- orthorhombic ordered Cd0.8Hg0.2Se0.2Te0.8 (space group Imm2, no. 44): LAK (remark: doubtful: it includes the strain energy of another functional's geometry) energy of formation -0.51 eV/atom
- orthorhombic Ti6CO2 (space group Pnnm, no. 58): r²SCAN energy of formation -1.59 eV/atom
- orthorhombic HfV2Ag2 (space group Cmcm, no. 63): PBEsol energy of formation 0.09 eV/atom
- monoclinic CoSe2 (cobalt diselenide) (space group C2/m, no. 12): MACE-MPA-0 (machine-learned potential) energy of formation -0.30 eV/atom; vs observed: CoSe2 (Pa-3): formation enthalpy = -105.5 kJ/mol (298.15 K, selected mean of calorimetric and electrochemical cell values)
- ErAu4 (space group I4/m): r²SCAN-L (remark: doubtful: it includes the strain energy of another functional's geometry) energy of formation -0.53 eV/atom
- orthorhombic WSi3O8 (space group Immm, no. 71): WC (remark: doubtful: it includes the strain energy of another functional's geometry) energy of formation -2.47 eV/atom
- Li2S (space group P63/mmc): LDA (remark: doubtful: it includes the strain energy of another functional's geometry) energy of formation -1.28 eV/atom; vs observed: Li2S (Fm-3m): formation enthalpy = -441.4 kJ/mol (298.15 K)
- rhombohedral PtSe2 (platinum diselenide) (space group R-3m, no. 166), 2D form, 1 layer thick: r²SCAN+rVV10 energy of formation -0.35 eV/atom
- Sn3Pt2S10 (space group C2/m), sheet, 1 layer: r²SCAN+rVV10 energy of formation -0.51 eV/atom
- hexagonal Mg3Y3Pd2Au (space group P-62m, no. 189): HSE06 (remark: doubtful: it includes the strain energy of another functional's geometry) energy of formation -0.75 eV/atom
- orthorhombic Ta2NbGaN (space group Cmc21, no. 36): r²SCAN energy of formation -0.75 eV/atom
- orthorhombic SrGaBi (space group Pnma, no. 62): PBEsol energy of formation -0.56 eV/atom
- monoclinic ordered Zr0.5Ti1.5CoGe (space group Pm, no. 6): PET-OMat-S (machine-learned potential) energy of formation -0.53 eV/atom
- rhombohedral ordered In0.5Al0.5Te (space group R3m, no. 160): PBEsol energy of formation -0.30 eV/atom
- monoclinic Ag4Cu (space group C2/c, no. 15): vdW-DF (remark: doubtful: it includes the strain energy of another functional's geometry) energy of formation 0.11 eV/atom
- tetragonal HfTi2Zn3 (space group P4/mmm, no. 123): PET-OMat-S (machine-learned potential) energy of formation -0.20 eV/atom
- Ni3Ti-type ZrPd3: SevenNet-l3i5 (machine-learned potential) energy of formation -0.80 eV/atom; vs observed: formation enthalpy = -338 kJ/mol
- hexagonal HfPtZn (space group P-62m, no. 189): r²SCAN energy of formation -0.87 eV/atom
- rhombohedral ZrSe2 (zirconium diselenide) (space group R-3m, no. 166), 2D form, 1 layer thick: rVV10 energy of formation -1.21 eV/atom
- tetragonal K4InBr4Cl (space group I4/m, no. 87): r²SCAN+D3(BJ) (remark: doubtful: it includes the strain energy of another functional's geometry) energy of formation -1.90 eV/atom
- monoclinic BiSeI (bismuth selenoiodide) (space group P21/m, no. 11): PET-OMat-S+D3(BJ) (machine-learned potential) energy of formation -0.57 eV/atom; vs observed: BiSeI (Pnma): formation enthalpy = -102.7 kJ/mol (powder, 298 K, EMF of concentration cells)
- triclinic V2Ni13 (space group P-1, no. 2): HSE06 (remark: doubtful: it includes the strain energy of another functional's geometry) energy of formation 0.07 eV/atom
- GeSbTe3 (space group R3m): PET-MAD-S 1.6 (machine-learned potential) (remark: doubtful: it includes the strain energy of another functional's geometry) energy of formation -0.07 eV/atom
- triclinic ordered MoSe1.5S0.5 (space group P-1, no. 2): r²SCAN+SOC (remark: doubtful: it includes the strain energy of another functional's geometry) energy of formation -0.66 eV/atom